Computed values

According to GGA-PBEsol, neutral K on the Fr site in Fr2KRuF6 (Fm-3m, cubic) (30-site supercell, all Δμ = 0 relative to the elemental phases) has an energy of formation of 0.17 eV.

At the MS-PBEl level, the Sc2PtPd (1 1 0) surface (Fm-3m, cubic) (6.9 Å thick layer) shows a WF of 3.60 eV.

At the HSEsol level, the Zr2TiAl (1 1 0) surface (Fm-3m, cubic) (4.8 Å thick layer) shows a mean density of states in a window of roughly ±0.2 eV centred on EF of 0.812 states/eV per atom, a spin polarisation of the electronic states near the Fermi level of 9.32 % and a highest spin magnetic moment among all atomic sites of 1.573 Bohr magnetons.

According to vdW-DF-cx, the Ti6In2N (1 1 1) surface (Fm-3m, cubic) (19.1 Å thick layer) (remark: doubtful: it includes the strain energy of another functional's geometry) has an E_surf of 2.08 J/m².

According to HSE, Mo incorporated on the In sublattice (6-fold site) in Pt2In3 (P-3m1, trigonal) (1 out of 18) has a substitution energy E_sub of 2.35 eV.

According to r²SCAN+rVV10, the (100) surface of MgPb2S3 (Immm) (7.9 Å film) has an electron affinity of 2.93 eV.

At the GGA-PBEsol level, V3TaNb2C6 (P-1) shows a mean density of states in a window of roughly ±0.4 eV centred on EF of 0.437 states/eV per atom.

According to HISS, a neutral Pd monovacancy (11-fold site) in PtPd5As (P4/mmm, tetragonal) (supercell size: 28 atoms) has a mean density of states in a window of roughly ±0.4 eV centred on EF of 0.416 states/eV per atom.

According to HSE, Sb substituting for Au in A15 Ta3Au (Pm-3n) (1 in 16) has a mean density of states in a window of roughly ±0.4 eV centred on EF of 0.826 states/eV per atom.

According to GGA-PBEsol, the Fe2CoNi3 (11-20) surface (P-3m1, trigonal) (3.7 Å thick layer) has a WF of 4.46 eV.

At the PBEsol+DMFT level, a neutral Rh monovacancy in Rh6SnSb (Fm-3m, cubic) (supercell size: 32 atoms) shows a maximum PM-phase persistent d-shell moment of 0.118 Bohr magnetons and a largest instantaneous d-electron local moment of 1.249 Bohr magnetons.

At the HSE level, MnAlSi (I4mm, tetragonal) shows a computed Eg (direct) of 2.334 eV.

According to r²SCAN, Cr substituting for Mn in MnCoO4 (C2/m) (1 in 6) has a total spin moment per cell of 23 Bohr magnetons and a highest spin magnetic moment among all atomic sites of 2.679 Bohr magnetons.

At the r²SCAN level, Mn3Fe2Ge3 (P63/mcm) shows a mean density of states in a window of roughly ±0.4 eV centred on EF of 0.476 states/eV per atom, a spin polarisation of the electronic states near the Fermi level of -33.31 % and a highest spin magnetic moment among all atomic sites of 3.381 Bohr magnetons.

At the r²SCAN+D4 level, Bi incorporated on the As sublattice in Cu3AsS4 (P-43m, cubic) (1 out of 4) shows a mean density of states in a window of roughly ±0.4 eV centred on EF of 0.426 states/eV per atom.

According to r²SCAN, the silver orthosilicate (0 0 1) surface (P42/n, tetragonal) (7.0 Å thick layer) has an electron affinity of 5.81 eV.

In experiments on undoped ZrSiO4 (I41/amd), the band gap is 7.1 eV (estimate from synchrotron-excited luminescence spectra). At the HSE level, Au incorporated on the Zr sublattice in reidite (zirconium silicate) (x_Au = 25%) shows a computed width of the largest electronic gap close to EF of 3.076 eV, a computed electronic gap between occupied and empty levels of 1.423 eV, a total spin moment per cell of 1 Bohr magnetons and a highest spin magnetic moment among all atomic sites of 0.415 Bohr magnetons.

According to HSE06+D3(BJ), Sb incorporated on the Se sublattice (site 2 of 4) in silicon diselenide (P21/c, monoclinic) (1 out of 16) has a computed electronic gap between occupied and empty levels of 1.102 eV, a total spin moment per cell of 1 Bohr magnetons and a highest spin magnetic moment among all atomic sites of 0.327 Bohr magnetons.

According to r²SCAN+SOC, the HfTaSi (1 0 0) surface (P4/nmm, tetragonal) (11.3 Å thick layer) has a WF of 4.24 eV.

According to GGA-PBEsol, VW2Si6 (C222) has a mean density of states in a window of roughly ±0.2 eV centred on EF of 0.278 states/eV per atom, a G_Hill of 167.0 GPa, a VRH Young's modulus of 399.5 GPa, a polycrystalline Poisson's ratio ν (Hill average) of 0.196, a speed of sound (longitudinal, polycrystalline) of 7.293 km s⁻¹ and a transverse wave speed cT in a polycrystalline solid of 4.482 km s⁻¹.

At the r²SCAN+SOC level, Zn substituting for Ge (site 2 of 2) in Sr2AuGe3 (Fmmm) (1 in 12) shows a mean density of states in a window of roughly ±0.4 eV centred on EF of 0.292 states/eV per atom.

According to LDA, Co incorporated on the Ge sublattice in Y5Ge3 (P63/mcm, hexagonal) (x_Co = 8.33%) has a mean density of states in a window of roughly ±0.4 eV centred on EF of 0.743 states/eV per atom.

At the HSE level, Ta incorporated on the Nb sublattice in TiNbV4 (F-43m, cubic) (1 out of 4) shows a mean density of states in a window of roughly ±0.4 eV centred on EF of 1.339 states/eV per atom.

According to TASK, a neutral Te monovacancy (site 2 of 2) in In5Te6 (C2/m, monoclinic) (supercell size: 33 atoms) has a mean density of states in a window of roughly ±0.4 eV centred on EF of 0.251 states/eV per atom.